| Crystal | Symmetry | Case | Theory | Remark | Result | experiment |
|---|---|---|---|---|---|---|
| triclinic AuAg3O6 | P1 | - | SevenNet-l3i5 (machine-learned potential) | - | ΔE_f 0.03 eV/atom | - |
| GaAlAsSb | R3m | (11-20) surface, 8.4 Å film | DFT-PBEsol | - | IP 4.91 eV | - |
| rhombohedral MgI2 | R-3m | two-dimensional structure, thickness of 3 layers | MS1 | - | electron effective mass 0.40 m_e | - |
| thortveitite-type In2Si2O7 | - | Ga_{Si}, sublattice concentration 1/8 | DD-RSH-CAM | doubtful | theoretical largest energy gap near the Fermi level 3.764 eV | - |
| monoclinic Sn3GeSi2 | Cm | (010) surface, 6.4 Å layer with hydrogen surface passivation | DFT-PBEsol | - | IP 4.64 eV | - |
| triclinic InSrBF6 | P1 | - | hybrid DFT (HSE06) | - | electron effective mass 0.85 m_e | - |
| Ca2LaYGa4SiGe3 | Cm | - | MACE-MPA-0 (machine-learned potential) | - | Voigt–Reuss–Hill shear modulus 38.34 GPa; polycrystalline Young's modulus (Hill) 94.28 GPa; largest normal-mode wavenumber at the simulation cell's Brillouin-zone center 306.5 cm^-1; enthalpy of mixing ΔH_mix from the C2/m end members Ca2LaYGa4Si4 and Ca2LaYGa4Ge4 -1.083 meV/atom; VRH Poisson's ratio 0.230; longitudinal sound velocity v_l (polycrystalline) 4.633 km s⁻¹ | - |
| monoclinic Co3Cs2S4 | C2/m | K_{Cs}, sublattice concentration 1/8 | PBEsol+DMFT | - | max. long-lived d moment (PM state) 2.808 μB; maximum instantaneous local moment of a d shell 2.846 μB | - |
| orthorhombic Hg2CdSeTe2 | Cmc21 | (100) surface, slab thickness = 13.5 Å | DFT-PBEsol | - | conduction band minimum below the vacuum level 4.49 eV | - |
| ScFe4P2 | P42/mnm | Ru substituting for Fe, 1 in 16 | MACE-MPA-0 (machine-learned potential) | - | substitution energy E_sub 0.10 eV | - |
| monoclinic NiMnS4 | C2/m | two-dimensional structure, thickness of 2 layers | rVV10 | - | cleavage energy E_cl 0.55 J/m^2 | - |
| post-perovskite MgGeO3 | - | Nb_{Ge}, sublattice concentration 1/6 | DFT-PBEsol | - | net magnetic moment of the simulation cell (spin only) 0.958 μB; maximum atom-resolved spin moment 0.417 μB | - |
| rhombohedral Zn3CdS4 | R3m | (11-20) surface, slab thickness = 5.8 Å | hybrid DFT (HSE06) | - | theoretical band-gap energy 3.36 eV | Cd0.25Zn0.75S (alloy, P63mc): band gap = 3.2 eV (film, optical absorption) |
| tetragonal MoHfN | P4/nmm | Zr_{Hf}, 12.5% Zr-doped | DFT (r2SCAN) | - | electronic DOS in a window of about ±0.4 eV centered on the Fermi energy 0.383 states/eV per atom | - |
| rhombohedral ZnCu2IrSc4 | R-3m | v_{Sc}^× (8-fold site), supercell size: 32 atoms, reference: pure elements | r2SCAN+SOC | doubtful: it includes the strain energy of another functional's geometry | formation energy 2.82 eV | - |
| Mg6ZnInGa | P-62c | - | SevenNet-0 (machine-learned potential) | - | average volume per atom 21.1 A^3/atom | - |
| monoclinic V2Sc2O7 | C2/m | (010) surface, slab thickness = 8.9 Å | r2SCAN+D3(BJ) | - | net spin moment 0.18 μB/atom | - |
| orthorhombic BPSe4 | P222 | S_{Se} (site 1 of 2), sublattice concentration 1/32 | HSE06+D3 | - | length of lattice vector a 5.631 Å; lattice parameter b 5.653 Å; length of lattice vector c 9.662 Å; mean dopant–neighbour distance over the 2 closest atoms 1.978 Å; change in average atomic volume -0.442 % | - |
| tetragonal BiAu3Mg2 | P4/mmm | (101) surface, slab thickness = 6.3 Å | r2SCAN+SOC | doubtful: it includes the strain energy of another functional's geometry | surface energy 0.88 J/m^2 | - |
| orthorhombic Cu5CoY6 | Immm | (001) surface, slab thickness = 14.4 Å | r2SCAN+rVV10 | - | electron work function 3.28 eV | - |
| tetragonal HfSrO3 | - | Pt_{Hf}, 25% Pt-doped | optPBE-vdW | - | theoretical largest energy gap near the Fermi level 1.715 eV; theoretical energy gap between occupied and unoccupied states 1.715 eV | undoped HfSrO3 (cubic perovskite, Pm-3m): band gap = 6.1 eV |
| LaAu2AgAl2 | P-3m1 | neutral Au-on-Al antisite, 24-atom cell, from the pure elements | hybrid DFT (HSE06) | doubtful: it includes the strain energy of another functional's geometry | formation energy 0.65 eV | - |
| PdAg4Zn5 | P4/mmm | (101) surface, 12.1 Å film | r2SCAN+SOC | - | electronic DOS in a window of about ±0.2 eV centered on the Fermi energy 0.283 states/eV per atom | - |
| double perovskite TbNaCs2Cl6 | - | Br_{Cl}, sublattice concentration 1/18 | DFT-PBEsol | - | length of lattice vector a 10.71 Å; mean dopant–neighbour distance over the 2 closest atoms 2.775 Å; change in average atomic volume 0.959 % | - |